r²SCAN+D3(BJ) gives Se in P3121 (+2% uniaxial strain along [11-20]) an energy relative to the unstrained cell of 0.176 meV/atom and a uniaxial stress, positive in tension of 0.189 GPa. LDA predicts that Ga₂AlAs₃ in I-4m2 has a longitudinal speed of sound in a polycrystal of 5.239 km/s, a transverse speed of sound in a polycrystal of 3.035 km/s and an elastic Debye temperature of 356.6 K. PBE predicts that ordered Cd₂Sn₀.₅Si₀.₅O₄ in P2/m (in the Zn₄SnSiO₈ lattice) has a mean distance to the nearest neighbour of 1.968 Å and a mean distance from the Cd site to its first shell of neighbours of 2.199 Å. LDA gives SnMoTe₄ in P-6m2 a density of states within about 0.2 eV of the Fermi level of 0.397 states/eV per atom. WC gives Ba₂LaSbO₆ in R-3 a calculated band gap of 4.10 eV. SevenNet-l3i5 (machine-learned potential) predicts that IrCu₂Al₃ in Fmm2 (remark: doubtful: it relaxed to a cell whose proportions differ from the given one's by over 8%) has a formation energy of -0.34 eV per atom. PBE gives Li2SnF6 in P-31m an elastic constant C33 of 108.0 GPa, an elastic constant C44 of 37.75 GPa, a Poisson's ratio (Hill average) of 0.249, a longitudinal speed of sound in a polycrystal of 4.958 km/s, a transverse speed of sound in a polycrystal of 2.867 km/s and an elastic Debye temperature of 421.7 K. In the lab, unstrained Na2In2GeS6 (Cc) shows a volume of 25.07 Å³/atom (293 K, diffraction). PET-OMAD-S (machine-learned potential) gives Na₂In₂GeS₆ in Cc (uniaxially strained by +1.5% along [100]) a volume of 25.3 Å³ per atom. Experimentally, unstrained La3Al (Pm-3m) has a Debye temperature of 160 K (single crystal, calorimetric, T^3 term of the low-temperature heat capacity in 5 T). PBEsol predicts that La₃Al in Pm-3m (in the La₃In lattice) has an elastic constant C44 of 24.59 GPa, a Poisson's ratio (Hill average) of 0.265, a longitudinal speed of sound in a polycrystal of 3.230 km/s, a transverse speed of sound in a polycrystal of 1.828 km/s and an elastic Debye temperature of 193.4 K. vdW-DF-C09 gives MgCuO₂ in P3m1 (remark: doubtful: it includes the strain energy of another functional's geometry) a formation energy of -1.70 eV per atom. HSE06@PBE gives AlGa₂P₂As in Imm2 a calculated smallest direct gap of 2.296 eV. PBEsol gives ordered Cd₀.₅Zn₀.₅S₀.₅Se₀.₅ in Pmm2 (under 1.5 GPa) an electron effective mass of 0.10 electron masses.